According to MACE-MPA-0 (machine-learned potential), tetragonal NbBa₂ScO₆ in #123 (-0.8% (001) biaxial strain) has a volume of 14.4 Å³/atom.

According to DFT (r2SCAN), monoclinic GeSi₄C₅ in #8 (+4.5% (100) biaxial strain) has a volume of 11.7 Å³/atom.

According to LAK, triclinic RuLaBa₂O₆ in #2 (+2% [100] uniaxial strain) has a volume of 16.2 Å³/atom. In experiments on unstrained RuLaBa2O6 (P-1), the volume is 15.59 Å³/atom (diffraction).

At the DFT (r2SCAN) level, orthorhombic AlB₂As₃ in #36 (at a pressure of 16 GPa) shows a volume of 14.6 Å³/atom.

At the DFT (r2SCAN) level, HgTe in P3221 shows a volume of 32.8 Å³/atom. When HgTe (F-43m) is measured, the volume is 33.85 Å³/atom (diffraction).

According to rev-vdW-DF2, Ge2SbAlS5 in P3m1 has a volume of 20.5 Å³/atom.

At the PBE+D3(BJ) level, Hf3ZrS5Se3 in Cm (-0.5% biaxial strain in the (100) plane) shows a volume of 22.6 Å³/atom.

According to rev-vdW-DF2, rhombohedral BiKO₂ in #166 has a volume of 17.5 Å³/atom. Experiment gives BiKO2 (C2/c) a volume of 18.92 Å³/atom (diffraction).

According to MACE-MPA-0 (machine-learned potential), monoclinic Ni₆VNb in #12 (-2% [001] uniaxial strain) has a volume of 11.9 Å³/atom.

According to DFT (LDA), hexagonal zirconium monochloride in #186 has a volume of 19.2 Å³/atom. Measurements on ZrCl (R-3m) find a volume of 22.37 Å³/atom (diffraction).

At the PET-MAD-S 1.6 (machine-learned potential) level, trigonal Al₂Y₃InN₆ in #156 shows a volume of 15.1 Å³/atom.

According to SevenNet-0 (machine-learned potential), tetragonal Ca₂SbF in #123 has a volume of 25.5 Å³/atom.

According to DFT (r2SCAN), tetragonal AlW₄Nb₂Ta in #123 (+3.6% (110) biaxial strain) has a volume of 17.1 Å³/atom.

At the DFT (r2SCAN) level, orthorhombic Zr₂SrSnO₆ in #65 shows a volume of 13.9 Å³/atom.

According to DFT (r2SCAN), orthorhombic BST50 in #38 (-1.2% (001) biaxial strain) has a volume of 12.2 Å³/atom.

At the PET-OMAD-S (machine-learned potential) level, orthorhombic PtTiSiGe in #26 (+4.5% (001) biaxial strain) (remark: doubtful: it relaxed to a cell whose proportions differ from the given one's by over 8%) shows a volume of 16.0 Å³/atom.

According to PET-OMat-S (machine-learned potential), orthorhombic FeCo in #74 (initialized in the C2/m phase) has a volume of 11.4 Å³/atom. As measured, FeCo (Pm-3m) has a volume of 11.66 Å³/atom (diffraction).

At the BLYP level, GaAlP2 in P3m1 (+0.8% uniaxial strain along [0001]) shows a volume of 22.3 Å³/atom.

According to PET-OMAD-S (machine-learned potential), monoclinic Zr₃Hf₅N₈ in #8 (-1% [010] uniaxial strain) has a volume of 11.5 Å³/atom.

At the SevenNet-0 (machine-learned potential) level, TiIrSi in Pnma (+1.2% uniaxial strain along [010]) shows a volume of 14.7 Å³/atom.

According to DFT-PBE, Co2RuSi in Fm-3m has a volume of 12.0 Å³/atom.

According to PET-OMAD-S (machine-learned potential), rhombohedral zinc metastannate in #155 (-2.4% (0001) biaxial strain) has a volume of 11.1 Å³/atom.

According to DFT-PBEsol, SrTiO3 in R3m has a volume of 11.9 Å³/atom. As measured, SrTiO3 (Pm-3m) has a volume of 11.85 Å³/atom (diffraction).

At the DFT-PBEsol level, orthorhombic MoTi in #65 shows a volume of 15.4 Å³/atom.